Computed values

Calculations on Pb2SiC3 (space group #156) with hybrid DFT (HSE06) yield a ΔHf of 1.23 eV atom⁻¹.
Calculations on FeCo2In2Ga2 (space group #69) with HISS (remark: doubtful) yield a V/N of 17.2 Å3/atom.
Calculations on Cs2SCl4Br2 (space group #139) with DFT (PBEsol) yield a calculated direct band gap of 2.167 eV.
Calculations on Cs2PdS2 (space group #71) with r²SCAN+D3(BJ)-ATM yield a V/N of 28.8 Å3/atom.
Calculations on La2TeH4 (space group #166) with DFT (PBEsol) yield a V/N of 16.0 Å3/atom.
Calculations on ordered Hf0.5Ti0.5N (space group #59) with OFR2 yield a calculated E_gap of 0.00 eV.
With MACE-MPA-0 (machine-learned potential), we obtain for Ta2Co (space group #140) a ΔHf of -0.26 eV atom⁻¹.
Calculations on Ba2SrS3 (space group #164) with DFT (r2SCAN) yield a V/N of 31.2 Å3/atom.
Calculations on IrNi5 (space group #65) (-2.25% equibiaxial strain in (010), other strain components zero) with hybrid DFT (HSE06) (remark: doubtful: the cell isn't fully relaxed) yield a calculated E_gap of 0.00 eV.
Calculations on B4AsBi3 (space group #121) with DFT (PBEsol) yield a me* of 0.29 mₑ.
Calculations on ZrSi2C3 (space group #156) with PET-OMAD-S (machine-learned potential) (remark: without LO-TO splitting) yield a top zone-centre optical mode of 877 cm-1.
With r²SCAN+D3(BJ)-ATM+SOC, we obtain for Sr2Rh3Sn (space group #166) a ΔHf of -0.52 eV atom⁻¹.
Calculations on Ti2Bi (space group #139) (+3% equibiaxial strain in (100), other strain components zero) with PET-OMat-S (machine-learned potential) (remark: without LO-TO splitting) yield a top zone-centre optical mode of 234 cm-1.
Calculations on V2ZnCu (space group #99) with DFT (PBEsol) (remark: without LO-TO splitting) yield a top zone-centre optical mode of 299 cm-1.
Calculations on TiRhCuSn (space group #216) with DFT (r2SCAN) yield a unit-cell edge length a of 6.261 Å, a density of 9.013 g/cm³ and an average nearest-neighbor distance of 2.711 Å.
Calculations on silver lanthanum molybdate (space group #82) with DFT (r2SCAN) yield a V/N of 13.9 Å3/atom.
Calculations on ordered Sr0.8Ca0.2Te (space group #139) with DFT (LDA) (remark: doubtful: it includes the strain energy of another functional's geometry) yield a ΔHf of -1.73 eV atom⁻¹.
With DFT (r2SCAN), we obtain for FrAgCu2Se2 (space group #12) a hole conductivity effective mass (directional harmonic mean) of 0.633 mₑ.
Calculations on ScPt2Sn (space group #139) with AM05 yield a V/N of 17.3 Å3/atom. In experiments on ScPt2Sn (Fm-3m), the volume is 17.28 Å³/atom (diffraction).
Calculations on RuNiZn2 (space group #123) (lattice parameters set to FeNiZn2 values) with PBEsol+SOC yield a calculated E_gap of 0.00 eV.
With hybrid DFT (HSE06), we obtain for MnAu5 (space group P-62m) a V/N of 17.4 Å3/atom.
Calculations on Mg2ZrN2 (space group #164) ([0001] axis strained by -3%, remaining dimensions unchanged) with DFT (r2SCAN) yield a wavenumber of the lowest-lying optical phonon at the Brillouin zone centre (negative if imaginary) of 175.7 cm-1.
Calculations on K2CuIrH6 (space group #164) with hybrid DFT (HSE06) yield a V/N of 14.2 Å3/atom.
With rVV10, we obtain for HfMo4Se10 (space group #164) (lattice parameters set to HfSn4Se10 values) (remark: doubtful: two programs disagree under rVV10) a net magnetization of 0.54 Bohr magnetons per atom.
Calculations on K2Na2GeO4 (space group #12) with hybrid DFT (HSE06) yield a mean bond length between the Ge site and its 6 nearest neighbours of 2.025 Å.
With DFT (PBEsol), we obtain for AgTaNb2W4 (space group C2/m) a bulk modulus B0 of 246 GPa.
Calculations on ordered TiIn0.5Ga0.5 (space group #123) with LAK yield a ΔHf of -0.33 eV atom⁻¹.
With GFN1-xTB (tight binding), we obtain for Ga2Al2As3Bi (space group Fmm2) a V/N of 26.1 Å3/atom.
Calculations on CaZnPH (space group #166) with DFT (PBEsol) yield a wavenumber of the lowest-lying optical phonon at the Brillouin zone centre (negative if imaginary) of 93.82 cm-1.
Calculations on Zn3Ge3P3SbAs2 (space group #8) with MACE-MPA-0 (machine-learned potential) yield a polycrystalline transverse sound velocity of 2.325 km/s and a Debye temperature from elastic constants of 272.3 K.
With hybrid DFT (HSE06), we obtain for ordered Mg0.25Zn0.75O (space group #65) a calculated direct band gap of 3.123 eV. Experiment gives Mg0.25Zn0.75O (alloy, wurtzite, P63mc) a band gap of 3.8 eV (film, 300 K, optical absorption).
Calculations on ScGaAl2N4 (space group #65) (under an applied pressure of 8 GPa) with DFT (LDA) yield a calculated E_gap of 2.00 eV.